Simulation summary

Cs2Ba3Sr3 (space group #160), -2% strain applied along the [0001] axis / PET-OMat-S (machine-learned potential) / mean atomic volume: 66.1 A^3/atom
α-LiAlO2 (space group #166), -1.2% (0001) biaxial strain / PBE / mean atomic volume: 8.1 A^3/atom; vs experiment: unstrained LiAlO2 (P41212): volume 10.43 Å³/atom (345 K, diffraction)
Sn4BNS2 (space group P-3m1) / PET-OMat-S (machine-learned potential) / mean atomic volume: 19.8 A^3/atom
BaSnHf2O6 (space group #25), +1.6% (001) biaxial strain / MACE-MPA-0 (machine-learned potential) / mean atomic volume: 15.1 A^3/atom
Mg3CoSi2O8 (space group #26) / SevenNet-l3i5 (machine-learned potential) / mean atomic volume: 10.7 A^3/atom
RbAg4In6 (space group #187) / PBEsol / mean atomic volume: 23.3 A^3/atom
ScAlO3 (space group #161), at 4 gigapascals / AM05 / mean atomic volume: 9.6 A^3/atom; vs experiment: ScAlO3 (Pnma) at ambient pressure: volume 9.30 Å³/atom (diffraction)
Pb2NbTiO6 (space group #99) / LAK / mean atomic volume: 13.4 A^3/atom
PbSiP2 (space group #160), at 1 gigapascals / LDA / mean atomic volume: 24.3 A^3/atom
SnGe2N4 (space group R3m), +2.4% biaxial strain in the (0001) plane / PET-MAD-S 1.6 (machine-learned potential) / mean atomic volume: 11.4 A^3/atom
Al8NAs4Sb3 (space group #156), at 1 gigapascals / PBEsol / mean atomic volume: 23.1 A^3/atom
Ga3AlP4 (space group #38), at 3 gigapascals / rSCAN / mean atomic volume: 19.9 A^3/atom
Ge2Sb2Se2Te3 (space group Cm) / SevenNet-l3i5 (machine-learned potential) / mean atomic volume: 29.9 A^3/atom
Sr3HfTi2O9 (space group #164) / LDA / mean atomic volume: 12.1 A^3/atom
Mn2SnS4 (space group Cmmm), +1.2% biaxial strain in the (001) plane / PBEsol / mean atomic volume: 19.1 A^3/atom
K2TeOF4 (space group Cmcm) / PET-OMat-S (machine-learned potential) / mean atomic volume: 19.4 A^3/atom; vs experiment: volume 17.95 Å³/atom (diffraction)
Li2IrReO6 (space group #146) / SevenNet-0 (machine-learned potential) / mean atomic volume: 10.2 A^3/atom
Fe2CuNi5 (space group Pmmm), -0.5% biaxial strain in the (001) plane / EAM (force field) / mean atomic volume: 11.2 A^3/atom
ScGaN2 (space group #123) / LAK / mean atomic volume: 10.8 A^3/atom
InGaN2 (space group #26), -0.75% strain applied along the [010] axis / GFN1-xTB (tight binding) / mean atomic volume: 14.8 A^3/atom
Lu2Ge2O5 (space group P-3m1) / rev-vdW-DF2 / mean atomic volume: 14.1 A^3/atom
SbFeO3 (space group R3m), +3% uniaxial strain along [1-100] / LDA / mean atomic volume: 11.3 A^3/atom
SnZrO3 (space group #221) / PBEsol / mean atomic volume: 14.1 A^3/atom
Co7GeSi (space group #156), at 3 gigapascals / PBE / mean atomic volume: 11.0 A^3/atom